Computed values

Q: What does SevenNet-0 (machine-learned potential) give for HfZrGe<sub>2</sub>O<sub>8</sub> (space group I-4, tetragonal) (biaxial ε<sub>∥</sub> = +0.75%, (001) plane)?
A: The volume is 11 Å³ per atom.

Q: What does PET-OMat-S (machine-learned potential) give for Cs2AgGaCl6 (space group P4/mmm) (at 1 GPa)?
A: The volume is 28 Å³ per atom.

Task: estimate the optB88-vdW result for InBN2 (space group R3m) (at 10 GPa).
Answer: volume 10 Å³ per atom

Q: What does DFT (PBEsol) give for MnFeCo<sub>2</sub> (space group Imm2, orthorhombic) (biaxial ε<sub>∥</sub> = -1.2%, (001) plane)?
A: The volume is 11 Å³ per atom.

Q: What does SCAN give for α-tantalum metal (at 4.5 GPa)?
A: The volume is 17 Å³ per atom.
As measured, Ta (Im-3m) at ambient pressure has a volume of 18.01 Å³/atom (diffraction).

Task: estimate the DFT (PBE) result for Hf2Ti3B2C3 (space group Cm) (-1% biaxial strain in the (010) plane).
Answer: volume 12 Å³ per atom

Task: estimate the r2SCAN+D3(BJ) result for ZrTaSnSe<sub>6</sub> (space group P3m1, trigonal).
Answer: volume 25 Å³ per atom

Task: estimate the RPBE result for Cd<sub>4</sub>Hg<sub>4</sub>S<sub>7</sub>Se (space group Pm, monoclinic) (biaxial ε<sub>∥</sub> = +1%, (001) plane).
Answer: volume 28 Å³ per atom

Task: estimate the bond-order (force field) result for Cd<sub>2</sub>ZnTe<sub>3</sub> (space group P3m1, trigonal) (biaxial ε<sub>∥</sub> = -2.4%, (0001) plane).
Answer: volume 31 Å³ per atom

Q: What does DFT (PBEsol) give for Ti<sub>2</sub>GaAl (space group P4/mmm, tetragonal) (biaxial ε<sub>∥</sub> = +2.25%, (001) plane)?
A: The volume is 16 Å³ per atom.

Q: What does DFT (LDA) give for anti-K2NiF4-type Ca<sub>4</sub>P<sub>2</sub>O (biaxial ε<sub>∥</sub> = +0.75%, (110) plane)?
A: The volume is 21 Å³ per atom.

Q: What does DFT (PBEsol) give for Al5BN6 (space group P3m1) (at 7.5 GPa)?
A: The volume is 9 Å³ per atom.